{"formula": "CrV₅", "sg": "Cmmm", "xc": "revTPSS", "net magnetization [μ_B/atom]": 0.0}
{"formula": "MgMnGe2O6", "sg": "C2/c", "case": "temperature: 300, mass of: Mn, mass: 24.3", "xc": "Boltzmann equation in the hybrid HSE06, with Mn's mass set to 24.3", "remark": "without scattering by spins", "b-axis lattice thermal conductivity κ_lat at 300 K with mass substitution on one element (HSE06, phonon BTE) [W m-1 K-1]": 5.57, "c-axis lattice thermal conductivity κ_l at T = 300 K from Boltzmann transport with the HSE06 hybrid functional and a modified mass for one element [W m-1 K-1]": 8.79}
{"formula": "orthorhombic perovskite HfSrO₃", "sg": "Pnma", "experiment": "HfSrO3 (Pnma): band gap 6.1 eV (film, spectroscopic ellipsometry)", "xc": "HSE06", "calculated minimum vertical gap between the valence and conduction bands [eV]": 5.86}
{"formula": "β′-NiLiPO₄(100)", "xc": "r2SCAN+U", "remark": "perhaps lowered by a distortion", "surface energy [J/m^2]": 1.0}
{"formula": "melilite-type Be₂LiNa₂F₇", "xc": "r2SCAN", "bulk modulus K [GPa]": 42}
{"formula": "Ga₂Cu₃Li₃", "sg": "R3m", "xc": "r2SCAN", "phonon-limited resistivity at 300 K along the most conductive direction (r2SCAN) [μΩ·cm]": 7.45}
{"formula": "AlSc₃O₆", "sg": "R3̄", "case": "temperature: 300", "xc": "HSE06", "κ_ph at 300 K along the most thermally conductive direction, from the BTE at the HSE06 level [W m-1 K-1]": 17.85, "mean lattice contribution to the thermal conductivity at 300 K with all elements monoisotopic (Boltzmann equation, HSE06) [W m-1 K-1]": 17.20, "proportion of heat-carrying phonon scattering due to 4-phonon interactions at 300 K (Peierls-Boltzmann equation, HSE06 hybrid functional) [%]": 2.2, "phonon mean free path at 50% cumulative lattice thermal conductivity at 300 K (BTE, HSE06) [nm]": 57.9, "a-axis lattice thermal conductivity at 300 K (BTE, HSE06) [W m-1 K-1]": 17.85, "HSE06-BTE κ_l ∥ b at 300 K [W m-1 K-1]": 17.85}
{"formula": "NaPO₃", "sg": "P2₁/c", "xc": "r2SCAN", "κ_ph,a (300 K, r2SCAN BTE) [W m-1 K-1]": 1.35, "κ_L along b at 300 K (r2SCAN, phonon BTE) [W m-1 K-1]": 1.04, "lattice thermal conductivity along [001] at 300 K obtained by solving the BTE with r2SCAN force constants [W m-1 K-1]": 1.11, "κ-weighted median phonon MFP (r2SCAN, BTE, 300 K) [nm]": 6.5, "κ_L (avg., isotopically pure, 300 K, r2SCAN-BTE) [W m-1 K-1]": 1.11, "τ_4ph⁻¹/τ_tot⁻¹ for heat-carrying modes (r2SCAN-BTE, T = 300 K) [%]": 17.1}
{"formula": "Ti(CO3)2", "sg": "P21/c", "xc": "Boltzmann equation in r2SCAN", "mean fractional phonon linewidth at T = 300 K from r²SCAN Boltzmann transport calculations [%]": 8.55}
{"formula": "Mg₆Ge₂Si", "sg": "Immm", "xc": "Boltzmann equation in r2SCAN", "off-diagonal fraction κ_OD/κ_L at 300 K (BTE, r2SCAN) [%]": 4.55, "κ_L,max/κ_L,min at 300 K (r2SCAN, BTE)": 1.18, "minimum principal component of κ_ph(300 K) from the BTE at the r²SCAN level [W m-1 K-1]": 6.04, "mean fractional phonon linewidth at T = 300 K from r²SCAN Boltzmann transport calculations [%]": 1.21, "BTE-calculated mean phonon thermal conductivity κ_ph at 300 K using the r²SCAN functional [W m-1 K-1]": 6.66, "mean phonon thermal conductivity κ_ph at 300 K and 20 nm grain size calculated with the r2SCAN functional [W m-1 K-1]": 3.13}
{"formula": "Ir₃RuO₈(010)", "sg": "Immm", "xc": "r2SCAN", "surface energy [J/m^2]": 1.7}
{"formula": "GaCd₂AgTe₄", "sg": "I4̄2m", "xc": "r2SCAN+rVV10", "rigidity modulus [GPa]": 15, "E [GPa]": 41}
{"formula": "Zr2S", "sg": "Pnnm", "xc": "r2SCAN", "mean atomic volume [Å3/atom]": 19}
{"formula": "defect chalcopyrite Ga₂ZnS₄", "experiment": "density 3.8 g/cm³ (thiogallate)", "xc": "r2SCANh", "calculated minimum vertical gap between the valence and conduction bands [eV]": 3.59, "ρ_calc [g cm⁻³]": 3.78}
{"formula": "GaMg₂BiN₄", "sg": "Pmn2₁", "xc": "r2SCAN", "rigidity modulus [GPa]": 67, "E [GPa]": 171}
{"formula": "Ga₂La₂Se", "sg": "R3̄m", "xc": "r2SCAN+D4", "mean atomic volume [Å3/atom]": 26}
{"formula": "NiSbO₄", "sg": "Cmmm", "xc": "r2SCAN", "rigidity modulus [GPa]": 63, "E [GPa]": 172}
{"formula": "AgAsSe₂", "sg": "R3̄m", "xc": "r2SCAN+rVV10", "ρ_calc [g cm⁻³]": 6.71, "energy above the lowest-energy combination of other phases [meV atom⁻¹]": 42, "cohesive energy E_c [eV per atom]": 3.01, "N(E_F) [per eV per atom]": 0.03}
{"formula": "ZnBaOSe", "sg": "Cmcm", "xc": "HSEsol", "net magnetization [μ_B/atom]": 0.0}
{"formula": "Ca₄S₃", "sg": "I4̄3d", "xc": "r2SCAN+rVV10", "mean atomic volume [Å3/atom]": 22}
{"formula": "PaNa₃O₄(100)", "sg": "I4/mmm", "xc": "r2SCAN", "surface energy [J/m^2]": 0.7}
{"formula": "Sc₂Cu₂CaO₆", "sg": "C2/m", "xc": "r2SCAN+U", "calculated bandgap [eV]": 1.5}
{"formula": "Co₃Ti₂Sc", "sg": "P4/mmm", "xc": "r2SCAN+rVV10", "maximum local magnetic moment [Bohr magnetons]": 1.34, "net magnetization [T]": 0.29, "modulus of the electron spin polarization P(E_F) [%]": 71, "energy gain of the FM state over the most stable alternative spin configuration [meV per magnetic atom]": 43}
{"formula": "AlAgSeS", "sg": "Cc", "xc": "TASK", "calculated difference between the minimum direct gap and the fundamental gap with the TASK functional [eV]": 0.00}